Calculated properties

compound; symmetry; case; theory; remark; result; measured
Cu1 Mn1 O2; C2/m; 300 K; r2SCAN+U; -; "median vg of heat-carrying phonons along the direction of lowest κ 2.0 km/s; median heat-carrier lifetime in the least thermally conductive direction 26 ps"; -
Cl6 Rb2 Sn1; Fm-3m; -; r2SCAN+rVV10; without LO-TO splitting; top zone-centre optical mode 315 cm⁻¹; highest zone-centre phonon = 318.2 cm⁻¹ (single crystal, 295 K, Raman)
Cr2 F8 Mn1 Zn1; C2/m; 300 K; r2SCAN+U; -; "third- to second-order force ratio F3/F2 in percent at classical thermal displacements 22; percent 4-phonon contribution to τ⁻¹ of heat-carrying phonons 14; coherences' conductivity κC as a percentage of total lattice thermal conductivity 13"; -
C1 Zn3 Zr3; Fd-3m; -; DFT-r2SCAN; -; "mean CLTE (100 K) 6.4 10⁻⁶/K; mean CLTE (200 K) 9.0 10⁻⁶/K; mean CLTE (300 K) 9.9 10⁻⁶/K; mean CLTE (400 K) 10.4 10⁻⁶/K; mean CLTE (500 K) 10.6 10⁻⁶/K; mean CLTE (700 K) 10.9 10⁻⁶/K"; -
Bi7Ta3O18; P1; holes; DFT-HSE06; The holes are so heavy that they may hop rather than move in bands, which the calculation assumes; "900 K Seebeck coefficient when doped to 1e+18 carriers per cubic centimeter 705 μV/K; 900 K Seebeck coefficient when doped to 1e+19 carriers per cubic centimeter 507 μV/K; 900 K Seebeck coefficient when doped to 1e+20 carriers per cubic centimeter 307 μV/K; 900 K Seebeck coefficient when doped to 1e+21 carriers per cubic centimeter 102 μV/K"; -
Ag1 S1 Sc1 Se1; R3m; -; DFT-r2SCAN; -; "one-dimensional r.m.s. amplitude of vibration of silver atoms at 0 K 0.060 angstrom; one-dimensional r.m.s. amplitude of vibration of scandium atoms at 0 K 0.049 angstrom; one-dimensional r.m.s. amplitude of vibration of selenium atoms at 0 K 0.043 angstrom; one-dimensional r.m.s. amplitude of vibration of sulfur atoms at 0 K 0.052 angstrom"; -
Y3O3S; R-3; -; HSE06 + SOC; -; "σaa/τ at zero doping and T = 900 K 0.0039 ×10¹⁸ per Ω m s; intrinsic σ/τ along c at 900 K 0.0018 ×10¹⁸ per Ω m s"; -
Ba3 F2 Mn2 O14 V4; C2/m; -; r2SCAN+U; -; "one-dimensional r.m.s. amplitude of vibration of barium atoms at 0 K 0.039 angstrom; one-dimensional r.m.s. amplitude of vibration of manganese atoms at 0 K 0.045 angstrom; one-dimensional r.m.s. amplitude of vibration of vanadium atoms at 0 K 0.041 angstrom; one-dimensional r.m.s. amplitude of vibration of oxygen atoms at 0 K 0.064 angstrom; one-dimensional r.m.s. amplitude of vibration of fluorine atoms at 0 K 0.064 angstrom"; -
SrAl2H2; P-3m1; electrons; r2SCAN + SOC; The undoped crystal's own electrons and holes change the coefficient by 10 μV/K or more up to 10²⁰ per cm³ at 300 K, up to 10²⁰ at 600 K and up to 10²¹ at 900 K, and the second set's often at heavier doping and lower temperature too. Those values hang on the overlap, and on giving electrons and holes the same relaxation time. r2SCAN can close a real gap. HSE06 gives these bands no gap; "peak τ-scaled power factor σS²/τ at 300 K 3.9 ×10¹⁰ W/(m K² s); peak τ-scaled power factor σS²/τ at 600 K 15 ×10¹⁰ W/(m K² s); peak τ-scaled power factor σS²/τ at 900 K 31 ×10¹⁰ W/(m K² s)"; -
Cu1 K5 Sb2; R-3m; negative charge carriers (e⁻); r2SCAN + SOC; -; "300 K Seebeck coefficient when doped to 1e+18 carriers per cubic centimeter -306 μV/K; 300 K Seebeck coefficient when doped to 1e+19 carriers per cubic centimeter -133 μV/K; 300 K Seebeck coefficient when doped to 1e+20 carriers per cubic centimeter -91 μV/K; 300 K Seebeck coefficient when doped to 1e+21 carriers per cubic centimeter -49 μV/K"; -
Zn2PtO4; P4322; holes; HSE06 + SOC; -; "600 K Seebeck coefficient when doped to 1e+18 carriers per cubic centimeter 765 μV/K; 600 K Seebeck coefficient when doped to 1e+19 carriers per cubic centimeter 567 μV/K; 600 K Seebeck coefficient when doped to 1e+20 carriers per cubic centimeter 369 μV/K; 600 K Seebeck coefficient when doped to 1e+21 carriers per cubic centimeter 180 μV/K"; -
Hf1 Mn1 Se5 Sr2; Cmc21; 600 K; r2SCAN+rVV10; -; "cutoff frequency for 50% of the phonon heat transport in 100 nm grains 38 cm⁻¹; cutoff frequency for 90% of the phonon heat transport in 100 nm grains 113 cm⁻¹"; -
F6 Pb1 Zn1; R-3; -; DFT-r2SCAN; -; specific heat capacity at constant volume cV (T = 298 K) 0.446 J/(g K); -
ordered W0.5Mo0.5Se2; Cmm2; -; r2SCAN and r2SCAN+rVV10; signs depend on the cell's orientation; "electro-optic coefficient r23 0.36 pm/V; electro-optic coefficient r13 -0.29 pm/V; electro-optic coefficient r51 -0.29 pm/V; electro-optic coefficient r33 0.26 pm/V; electro-optic coefficient r42 0.11 pm/V"; -
ordered Mg0.25Zn0.75S; I-42m; -; DFT-r2SCAN; signs depend on the cell's orientation; "piezoelectric modulus e14 -0.19 C m⁻²; piezoelectric modulus e36 -0.18 C m⁻²"; -
Ca1 Cr1 La1 O6 Ta1; Pc; -; r2SCAN+U and HSE06; signs depend on the cell's orientation; "piezoelectric modulus e31 -0.06 C m⁻²; piezoelectric modulus e32 0.05 C m⁻²; piezoelectric modulus e33 -0.27 C m⁻²; piezoelectric modulus e35 -0.06 C m⁻²"; -
Zn2Sn3O8; C2/m; holes; HSE06 + SOC; -; "600 K Seebeck coefficient when doped to 1e+18 carriers per cubic centimeter 821 μV/K; 600 K Seebeck coefficient when doped to 1e+19 carriers per cubic centimeter 622 μV/K; 600 K Seebeck coefficient when doped to 1e+20 carriers per cubic centimeter 424 μV/K; 600 K Seebeck coefficient when doped to 1e+21 carriers per cubic centimeter 230 μV/K"; -
Al2 O7 Si1 Sr2; P21; hole transport; r2SCAN + SOC; The holes are so heavy that they may hop rather than move in bands, which the calculation assumes; "600 K Seebeck coefficient when doped to 1e+18 carriers per cubic centimeter 789 μV/K; 600 K Seebeck coefficient when doped to 1e+19 carriers per cubic centimeter 590 μV/K; 600 K Seebeck coefficient when doped to 1e+20 carriers per cubic centimeter 392 μV/K; 600 K Seebeck coefficient when doped to 1e+21 carriers per cubic centimeter 192 μV/K"; -
Be1 Cd1 Se2; Pmc21; -; DFT-r2SCAN; without LO-TO splitting; top zone-centre optical mode 514 cm⁻¹; -
Mg4Se3S; Pmn21; -; r2SCAN and r2SCAN+rVV10; -; εs 6.6; -
BaScF5; C2/c; electrons; HSE06 + SOC; The electrons are so heavy that they may hop rather than move in bands, which the calculation assumes; "peak τ-scaled power factor σS²/τ at 300 K 8.1 ×10¹⁰ W/(m K² s); peak τ-scaled power factor σS²/τ at 600 K 8.3 ×10¹⁰ W/(m K² s); peak τ-scaled power factor σS²/τ at 900 K 7.2 ×10¹⁰ W/(m K² s)"; -
O5 Te1 W1; Cc; -; DFT-HSE06; -; "ε∞ 4.69; refraction index 2.17; double refraction 0.195; sub-gap reflectivity R 0.136; optical polarizability 13.0 Å³ per formula unit"; -
Mg2 O8 Se3; C2/c; -; DFT-r2SCAN; -; "one-dimensional r.m.s. amplitude of vibration of magnesium atoms at 298 K 0.093 angstrom; one-dimensional r.m.s. amplitude of vibration of selenium atoms at 298 K 0.098 angstrom; one-dimensional r.m.s. amplitude of vibration of oxygen atoms at 298 K 0.106 angstrom"; -
In2 Te4 V1; P-3m1; -; r2SCAN+rVV10 and PBEsol+U; -; εs 12.1; -